Calculated properties

crystal & symmetry & system & method & volume [Å³/atom] & observed \\
\hline
C10H4Br2N4S4 & P21/c & - & rVV10 & 14.9 & volume = 15.41 Å³/atom (296 K, diffraction) \\
trigonal SrMnSO$_6$ & No. 149 & - & r²SCAN & 11.7 & - \\
Cu₂ZnGeS₃Te & P1 & P = 2 GPa & r²SCAN & 20.0 & - \\
orthorhombic HfFe$_5$B$_2$ & No. 71 & - & PET-OMat-S (machine-learned potential) & 10.9 & - \\
orthorhombic Ga$_6$AlPSb$_6$ & No. 44 & -2% (001) biaxial strain & PET-OMat-S (machine-learned potential) & 27.8 & - \\
SnGeSi7C3 & Cm & -4.5% biaxial strain in the (001) plane & GGA-PBEsol & 14.6 & - \\
tetragonal ZnCd$_2$Sn$_3$O$_6$ & No. 99 & - & rev-vdW-DF2 & 17.2 & - \\
orthorhombic MgCdS$_2$ & No. 38 & - & GGA-PBEsol & 24.8 & - \\
rhombohedral Mo$_3$Ru$_3$Ga$_2$ & No. 160 & +3% (0001) biaxial strain & PET-MAD-S 1.6 (machine-learned potential) & 15.0 & - \\
hexachlorobenzene (C$_6$Cl$_6$) & - & - & HSE06+D3 & 20.1 & - \\
tetragonal V$_4$CrMn & No. 123 & -1.2% (100) biaxial strain & LDA & 11.6 & - \\
tetragonal VZnGa$_2$ & No. 119 & uniaxial strain ε = -1.2% along [001] & PET-MAD-S 1.6 (machine-learned potential) & 14.0 & - \\